Calculated properties

BaMoSbO$_6$ in P312, neutral barium interstitial, 27-atom simulation cell / rVV10 / electronic DOS in a window of about ±0.4 eV centered on the Fermi energy: 0.300 states/eV per atom
SnGe$_5$Se$_3$Te$_3$ in Cm, neutral tin interstitial, 36-atom simulation cell / rSCAN (remark: doubtful: a label or description may not fit the structure that was computed) / computed energy separation between the highest filled and lowest empty states: 0.000 eV
Ga$_5$Al$_3$P$_5$As$_3$ in Pm / HSE06 hybrid DFT / computed maximum gap around the Fermi energy: 1.164 eV / computed energy separation between the highest filled and lowest empty states: 1.164 eV
AgIn$_4$ in I4/m, (110) surface plane, t$_{film}$ = 19.5 Å / mTASK (remark: doubtful: the cells may differ in a second way, such as a distortion that only some of them made, so their differences needn't come from the stated change) / workfunction: 3.6 eV
Y$_4$Zn$_3$Sn in R$\bar{3}$m, substitutional calcium impurity at the yttrium site (next to 1 Sn, 6 Y and 7 Zn), 1 of 16 replaced / GGA-PBEsol / electronic DOS in a window of about ±0.4 eV centered on the Fermi energy: 0.683 states/eV per atom
YbPdZn in Pnma, (001) surface, 11.7 Å film / GGA-PBEsol / workfunction: 2.9 eV
Rb2TiBr2Cl4 in I4/mmm / r2SCAN meta-GGA / θ$_D$^el: 166.0 K
SrAuP in P$\bar{6}$m2, (11$\bar{2}$0) surface plane, t$_{film}$ = 6.4 Å / DFT-LDA / workfunction: 3.6 eV
Ra$_2$CaWO$_6$ in Fm$\bar{3}$m, (110) surface plane, t$_{film}$ = 9.0 Å / HSE06 hybrid DFT / computed band gap E$_g$: 3.5 eV
GeBi4Te7 in P-3m1 / rMS-RPBEl / computed maximum gap around the Fermi energy: 0.516 eV / computed energy separation between the highest filled and lowest empty states: 0.516 eV [experiment: band gap = 0.22 eV (0 K, intrinsic conductivity against temperature)]
Ba$_2$Cu$_4$Zn$_5$ in C2/m / r2SCAN+SOC (remark: doubtful: it includes the strain energy of another functional's geometry) / E$_{form}$: -0.1 eV atom⁻¹
ZrAuCu in I4mm, (100) surface plane, t$_{film}$ = 8.5 Å / GGA-PBEsol / workfunction: 4.1 eV
AuHf in P4/nmm, (001) surface, 18.8 Å film / rMS-RPBEl / workfunction: 3.9 eV
Mn$_2$CuAs$_2$O$_8$ in P$\bar{1}$, neutral hydrogen in an interstitial position, 26-atom simulation cell / r2SCAN meta-GGA / total magnetic moment per cell: 21 μB / largest atomic spin magnetic moment: 4.345 μB
Mg4In3 in P63/m / DFT-LDA / electronic DOS in a window of about ±0.4 eV centered on the Fermi energy: 0.408 states/eV per atom
Zn$_6$S$_5$Se in C2, (100) surface plane, t$_{film}$ = 11.5 Å / HSE06 hybrid DFT / average nearest-neighbor distance: 2.314 angstrom / geometric slab thickness excluding atomic radii: 9.922 angstrom / minimum distance between any two atoms: 2.266 angstrom
MoSeTe, nanosheet / DFT-LDA / E$_{vac}$ − E$_{CBM}$: 4.0 eV
CaFeCoC$_2$ in I$\bar{4}$m2 / HSE06 hybrid DFT / K$_0$: 147 GPa
TiMnO4 in P21/c, neutral Ti vacancy, 36-atom cell, from the pure elements / GGA-PBEsol / energy of formation: 12.0 eV
TiTaWRu in P4mm / r2SCAN meta-GGA / electronic DOS in a window of about ±0.2 eV centered on the Fermi energy: 0.567 states/eV per atom / average v$_F$: 4.698 10⁵ m/s
In$_3$Al$_2$Sb$_5$ in R3m / PET-OMat-S (machine-learned potential) / E$_{form}$: -0.1 eV atom⁻¹
In4AsSb3 in C2/m, (010) surface, 10.4 Å film / r2SCAN+D3(BJ)-ATM (remark: doubtful: it includes the strain energy of another functional's geometry) / E$_{surf}$: 0.6 J/m^2
Sc5Pd4Au in P4/mmm, (101) surface, 12.8 Å film / vdW-DF2 (remark: doubtful: it includes the strain energy of another functional's geometry) / E$_{surf}$: 1.3 J/m^2
Zr$_2$Ti$_3$VC$_6$ in P4/mmm, substitutional niobium impurity at the titanium site (site 2 of 2), 1 of 12 replaced / r2SCAN+SOC (remark: doubtful: it includes the strain energy of another functional's geometry) / substitutional energy: 0.2 eV